Computed values

MnNi (space group Pmmn) | hybrid DFT (HSE06) | density of states N(E) averaged over approximately EF ± 0.4 eV 0.908 states/eV per atom | max. Γ phonon freq. (computed cell) 333.2 1/cm
Ta3OsRu2Fe3Zn3 (space group Imm2) | DFT (PBEsol) | density of states N(E) averaged over approximately EF ± 0.4 eV 0.881 states/eV per atom | spin polarisation in the vicinity of the Fermi level -42.90 % | max. Γ phonon freq. (computed cell) 250.8 1/cm | highest spin moment of any atom 0.792 μB | mixing energy relative to TaRuFeZn and TaOsFeZn in the F-43m structure -0.832 meV per atom
MgGa (space group Cmmm) | DFT (PBEsol) | density of states N(E) averaged over approximately EF ± 0.4 eV 0.346 states/eV per atom
CrFePt2Pd2Cu2 (space group C222) | optPBE-vdW (remark: not the ground state) | density of states N(E) averaged over approximately EF ± 0.4 eV 0.781 states/eV per atom | spin polarisation in the vicinity of the Fermi level 15.46 % | highest spin moment of any atom 3.152 μB | mixing energy relative to FePtPdCu and CrPtPdCu in the I-4m2 structure 7.066 meV per atom
Ta2NbC3 (space group P4/nmm) | DFT (PBEsol) | density of states N(E) averaged over approximately EF ± 0.4 eV 0.312 states/eV per atom
NbAuAl (space group Cmcm) | r²SCAN+D3(BJ)-ATM | density of states N(E) averaged over approximately EF ± 0.4 eV 0.636 states/eV per atom
Ta10MoW (space group C2/m), under biaxial strain of -1.5% in the (001) plane | DFT (r2SCAN) | density of states N(E) averaged over approximately EF ± 0.4 eV 1.054 states/eV per atom | strain energy 6.975 meV per atom | average in-plane normal stress (+ tensile, − compressive) -4.390 GPa
La2Au (space group Immm) | BEEF-vdW | density of states N(E) averaged over approximately EF ± 0.4 eV 1.653 states/eV per atom
Fe2Co4AlGaC2 (space group I4/mmm) | r²SCAN+rVV10 | density of states N(E) averaged over approximately EF ± 0.4 eV 0.566 states/eV per atom | spin polarisation in the vicinity of the Fermi level -33.22 % | highest spin moment of any atom 2.128 μB
Pt3Sn2Pb (space group R32) | r²SCAN+SOC | density of states N(E) averaged over approximately EF ± 0.4 eV 0.386 states/eV per atom | mixing energy relative to PtSn and PtPb in the P63/mmc structure 3.931 meV per atom
Ti3RhMnCo (space group I4/mmm) | MGGAC | density of states N(E) averaged over approximately EF ± 0.4 eV 0.511 states/eV per atom | spin polarisation in the vicinity of the Fermi level 47.32 % | highest spin moment of any atom 1.334 μB
K2GaBC2 (space group C2/m) | r²SCAN+D3(BJ) | density of states N(E) averaged over approximately EF ± 0.4 eV 0.133 states/eV per atom | mixing energy relative to KBC and KGaC in the P63/mmc structure 115.2 meV per atom
ZrMoN2 (space group P312), at the lattice parameters of TiMoN2 | hybrid DFT (HSE06) | density of states N(E) averaged over approximately EF ± 0.4 eV 0.204 states/eV per atom
Rh10NiPt (space group I4/mmm) | hybrid DFT (HSE06) | density of states N(E) averaged over approximately EF ± 0.4 eV 0.820 states/eV per atom | spin polarisation in the vicinity of the Fermi level -0.83 % | highest spin moment of any atom 1.234 μB
Ba2Rh2Si3Ge3 (space group C2) | DFT (LDA) | density of states N(E) averaged over approximately EF ± 0.4 eV 0.428 states/eV per atom
V3Mn2Co (space group P4/mmm) | PBEsol+SOC | density of states N(E) averaged over approximately EF ± 0.4 eV 0.829 states/eV per atom | highest spin moment of any atom 1.069 μB | maximum absolute site-resolved orbital moment m_orb 0.037 μB
Cu3In2FeS6 (space group C2) | DFT (PBEsol) (remark: not the ground state) | density of states N(E) averaged over approximately EF ± 0.4 eV 0.364 states/eV per atom | spin polarisation in the vicinity of the Fermi level -10.45 % | highest spin moment of any atom 3.111 μB
ZrPtZn (space group P-62m) | TASK | density of states N(E) averaged over approximately EF ± 0.4 eV 0.555 states/eV per atom
CrAu4 (space group C2/m), under biaxial strain of +3% in the (001) plane | DFT (PBEsol) | density of states N(E) averaged over approximately EF ± 0.4 eV 0.492 states/eV per atom | max. Γ phonon freq. (computed cell) 193.7 1/cm | highest spin moment of any atom 3.574 μB | strain energy 15.05 meV per atom | average in-plane normal stress (+ tensile, − compressive) 4.755 GPa; vs expt.: unstrained CrAu4 (Au4X structure, I4/m): ordered moment 3.2 μB (for Cr, literature magnetic measurement)
Ba3FeBi2O9 (space group P-3m1), P = 3 GPa | hybrid DFT (HSE06) | density of states N(E) averaged over approximately EF ± 0.4 eV 0.059 states/eV per atom | spin polarisation in the vicinity of the Fermi level -38.18 % | highest spin moment of any atom 4.099 μB
V4Pd (space group Fmmm) | DFT (PBEsol) | density of states N(E) averaged over approximately EF ± 0.4 eV 1.300 states/eV per atom
ScCuSi (space group Cmcm) | DFT (PBEsol) | density of states N(E) averaged over approximately EF ± 0.4 eV 0.492 states/eV per atom | max. Γ phonon freq. (computed cell) 375.4 1/cm
SrRh2Sb2 (space group P3_221) | DFT (PBEsol) | density of states N(E) averaged over approximately EF ± 0.4 eV 0.352 states/eV per atom
Nb3Si2 (space group P4/mbm) | hybrid DFT (HSE06) | density of states N(E) averaged over approximately EF ± 0.4 eV 0.438 states/eV per atom